Computed values

Calculations on a (110) slab of fluorite-type PtSn<sub>2</sub> (9.1 Å thin film) with DFT (LDA) (remark: doubtful: it includes the strain energy of another functional's geometry) yield a surface energy of 0.82 J/m².
With DFT-r2SCAN, we obtain for orthorhombic In1 La1 Se2 in Pmc2<sub>1</sub> a volume of 26.8 Å³/atom.
With DFT-r2SCAN, we obtain for Cu12InGaSn2 in P-6m2 a theoretical E<sub>g</sub> of 0.00 eV.
Calculations on a (11-20) slab of rhombohedral Mg1 N2 V1 in R-3m (5.8 Å thin film) with DFT-PBEsol yield an E<sub>vac</sub> − E<sub>F</sub> of 3.39 eV.
In the lab, UPb3 (Pm-3m) shows an ordered moment of 1.7 μB (polycrystal, for U, 4.2 K, powder neutron diffraction). Calculations on L12 UPb<sub>3</sub> with DFT (LDA) (remark: not the ground state) yield a N(E) within ~0.4 eV of E<sub>F</sub> of 2.075 states/eV per atom, a degree of spin polarisation around E<sub>F</sub> of 61.72 % and a largest single-site spin moment (m<sub>max</sub>) of 2.180 Bohr magnetons.
With r2SCAN+D3(BJ), we obtain for a neutral B-on-N antisite in CaB2N4H16 in C2/m (69-atom cell) a theoretical maximum bandgap in the neighbourhood of the Fermi energy of 5.028 eV and a theoretical occupied-unoccupied gap of 5.028 eV.
Calculations on a neutral Hf-on-Ti antisite in Hf5ZrTi2N4 in P1 (36-atom cell) with DFT-r2SCAN yield an average outward breathing displacement of the defect's nearest neighbours of 0.059 Å and a largest displacement of a host atom of 0.079 Å.
Calculations on tetragonal Ag2 In1 Y5 in I4/mcm with DFT-r2SCAN yield a N(E) within ~0.4 eV of E<sub>F</sub> of 1.109 states/eV per atom.